| Compound | Space group | System | Method | Mean atomic volume [A^3/atom] | experimental value |
|---|---|---|---|---|---|
| tetragonal RuAl₂ | I4/mmm | +1% uniaxial strain along [100] | SCAN | 13.7 | - |
| orthorhombic W₂MoO₉ | Cmmm | +2% biaxial strain in the (010) plane | vdW-DF-cx | 15.7 | - |
| trigonal Ge₂V₂Te₅ | P3̄m1 | - | rev-vdW-DF2 | 25.8 | - |
| monoclinic SnSi₃CGe₃ | Cm | +1.5% biaxial strain in the (100) plane | PBEsol | 20.2 | - |
| monoclinic ordered Zr₀.₅Ti₀.₅O₂ | P2₁/m | at 9 GPa | CHGNet 0.3.0 (machine-learned potential) | 10.6 | - |
| L10 PtZn | - | at 6 GPa | PBE | 14.2 | PtZn (P4/mmm) at ambient pressure: volume = 14.40 Å³/atom (diffraction) |
| orthorhombic Ba₂YInSe₅ | Cmc2₁ | +1.5% biaxial strain in the (001) plane | PBEsol | 29.5 | unstrained Ba2YInSe5 (Cmc21): volume = 29.37 Å³/atom (153 K, diffraction) |
| orthorhombic ordered W₀.₂₅Mo₀.₇₅S₂ | Imm2 | - | PBE+D3(BJ) | 17.3 | - |
| monoclinic ordered In₀.₇₅Al₀.₂₅N | Pc | +2% biaxial strain in the (001) plane | MACE-MPA-0 (machine-learned potential) | 14.9 | - |
| monoclinic ordered NbAs₀.₅P₀.₅ | Cm | +1.6% uniaxial strain along [100] | PET-OMAD-S (machine-learned potential) | 16.5 | - |
| rhombohedral Ba₂LaSbO₆ | R3̄ | - | r²SCAN | 16.2 | - |
| GeSn | Fm-3m | - | rSCAN | 23.7 | - |